zinc blende Si0.5Ge0.5 by PBE (remark: without LO-TO splitting) -> highest Γ-point phonon frequency 399 cm^-1; vs experimental value: Si0.5Ge0.5 (diamond-type random alloy, Fd-3m): highest zone-centre phonon = 490 cm⁻¹ (film, 300 K, Raman scattering)
ScGaAl2N4 (P4mm) by PBEsol (remark: without LO-TO splitting) -> highest Γ-point phonon frequency 745 cm^-1
tetragonal YC2 (I4/mmm), uniaxial strain ∥ [001]: -2% by PET-OMat-S (machine-learned potential) (remark: without LO-TO splitting) -> highest Γ-point phonon frequency 1674 cm^-1
RuMo (R-3m) by MACE-MPA-0 (machine-learned potential) (remark: without LO-TO splitting) -> highest Γ-point phonon frequency 61 cm^-1
ordered Ti0.5Zr0.5Ni (Fm-3m), at the lattice parameters of TiNi2Al by r2SCAN (remark: without LO-TO splitting) -> highest Γ-point phonon frequency 289 cm^-1
ordered In0.25Ga0.75P (P-4m2) by PBEsol (remark: without LO-TO splitting) -> highest Γ-point phonon frequency 368 cm^-1
B3N2P (I-4m2) by PET-OMAD-S (machine-learned potential) (remark: without LO-TO splitting) -> highest Γ-point phonon frequency 1013 cm^-1
Pd2AgSn (P-6m2) by PBEsol (remark: without LO-TO splitting) -> highest Γ-point phonon frequency 207 cm^-1
antiperovskite Ti3InC (Pm-3m), at the lattice parameters of Ti3AlC by LDA (remark: without LO-TO splitting) -> highest Γ-point phonon frequency 724 cm^-1
AgCuAl (P3m1) by PBEsol (remark: without LO-TO splitting) -> highest Γ-point phonon frequency 295 cm^-1
PbAg2S2 (P-3m1) by PET-OMat-S (machine-learned potential) (remark: without LO-TO splitting) -> highest Γ-point phonon frequency 231 cm^-1
WMoBSi (P3m1) by PBEsol (remark: without LO-TO splitting) -> highest Γ-point phonon frequency 685 cm^-1
GaBPSb (P3m1) by PBEsol (remark: without LO-TO splitting) -> highest Γ-point phonon frequency 669 cm^-1
W2GeSi (P-6m2) by PET-MAD-S 1.6 (machine-learned potential) (remark: without LO-TO splitting) -> highest Γ-point phonon frequency 452 cm^-1
SiC (P-6m2), (0001)-plane biaxial strain: -1.5%, cell clamped out of plane by rev-vdW-DF2 (remark: without LO-TO splitting) -> highest Γ-point phonon frequency 1057 cm^-1; vs experimental value: unstrained SiC (3-layer polytype, F-43m): highest zone-centre phonon = 795 cm⁻¹ (Raman)
B1 YAs by BLYP (remark: without LO-TO splitting) -> highest Γ-point phonon frequency 156 cm^-1
Nb2Zr2CN (P4mm) by PET-MAD-S 1.6 (machine-learned potential) (remark: without LO-TO splitting) -> highest Γ-point phonon frequency 538 cm^-1
InAuAgSn (P3m1) by PBEsol (remark: without LO-TO splitting) -> highest Γ-point phonon frequency 171 cm^-1
LiMgPtSn (F-43m) by PBEsol (remark: without LO-TO splitting) -> highest Γ-point phonon frequency 346 cm^-1
Al3NP2 (P3m1), biaxially strained by -1.6% in the (11-20) plane by PBEsol (remark: without LO-TO splitting) -> highest Γ-point phonon frequency 688 cm^-1
TiNbC (P3m1) by PET-MAD-S 1.6 (machine-learned potential) (remark: without LO-TO splitting) -> highest Γ-point phonon frequency 603 cm^-1
ScMg4 (I4/m) by PBEsol (remark: without LO-TO splitting) -> highest Γ-point phonon frequency 260 cm^-1
PdCuSn2 (P-3m1) by PBEsol (remark: without LO-TO splitting) -> highest Γ-point phonon frequency 222 cm^-1
delafossite CuInO2 by PBEsol (remark: without LO-TO splitting) -> highest Γ-point phonon frequency 661 cm^-1; vs experimental value: highest zone-centre phonon = 678 cm⁻¹ (3-layer polytype, powder, Raman)